PET-OMat-S+D3(BJ) (machine-learned potential) predicts that trigonal AlGeO₃ (112̄0) (P3̄1m) (7.3 Å thin film) has a surface energy σ of 1.59 J/m^2. HSE06 predicts that rhombohedral CsBr₃ (112̄0) (R3̄m) (16.0 Å thin film) has a mean NN distance of 2.839 Å, a vertical distance between the film's topmost and bottommost nuclei of 13.59 Å and a minimum nearest-neighbour distance of 2.540 Å. PBEsol predicts that hexagonal Pt (0001) (P6₃/mmc) (11.5 Å thin film) has a surface energy σ of 1.67 J/m^2. When Pt (Fm-3m) is measured, the mean surface energy is 2.49 J/m² (by extrapolating the liquid's surface tension to 0 K). r²SCAN gives the (110) surface of TaRuO4 (I41md) (9.6 Å film) a valence band maximum below the vacuum level of 6.33 eV. r²SCAN gives tetragonal Zr₅Ga₃ (101) (I4/mcm) (11.9 Å thin film) a mean NN distance of 2.793 Å, a vertical distance between the film's topmost and bottommost nuclei of 10.66 Å and a minimum nearest-neighbour distance of 2.689 Å. r2SCAN+D3(BJ) predicts that Si at the P position in orthorhombic B₄PAs₂Sb (Pmm2) (1 in every 8 substituted) has a substitution energy of 1.01 eV. PBEsol predicts that RbNa2ReO4 (I-4) has an average high-frequency dielectric constant of 3.271 and a long-wavelength refractive index n∞ averaged over polarisation directions of 1.809. WC gives the (11-20) surface of Cd2STe (R3m) (4.4 Å film) a valence band maximum below the vacuum level of 5.67 eV. r²SCAN predicts that a neutral C vacancy in trigonal LaAl₂C₂ (P3̄m1) (supercell of 30 atoms) has a mean outward relaxation of the nearest neighbours around the defect of 0.084 Å and a largest displacement magnitude among host-lattice atoms of 0.087 Å. r²SCAN gives Sn at the Ge position in orthorhombic CoNiGe₄ (Fmmm) (1 in every 16 substituted) a substitution energy of 0.35 eV. vdW-DF-cx gives tetragonal AgF₂ (101) (I4/mcm) (8.6 Å thin film) a vacuum work function of 7.05 eV. PBEsol gives hexagonal MgNi₃ (0001) (P6₃/mmc) (8.2 Å thin film) a net magnetic moment μ of 0.35 μB per atom. HSE12s gives Ge at the Si position in tetragonal Y₂Pd₅Si₂ (P4/mmm) (1 in every 8 substituted) a mean density of states in a window of roughly ±0.4 eV centred on EF of 0.263 states/eV per atom. HSE06 predicts that Pb at the Ga position in spinel ZnGa₂O₄ (Fd3̄m) (1 in every 8 substituted) has a calculated largest gap near EF of 2.463 eV and a calculated ε(lowest unoccupied) − ε(highest occupied) of 0.000 eV. r²SCAN gives trigonal Cr₂NbMoN₄ (112̄0) (P3m1) (7.0 Å thin film) a vacuum work function of 4.02 eV. PBEsol gives hexagonal WRh₃ (P6₃/mmc) a heat of formation of -0.30 eV/atom.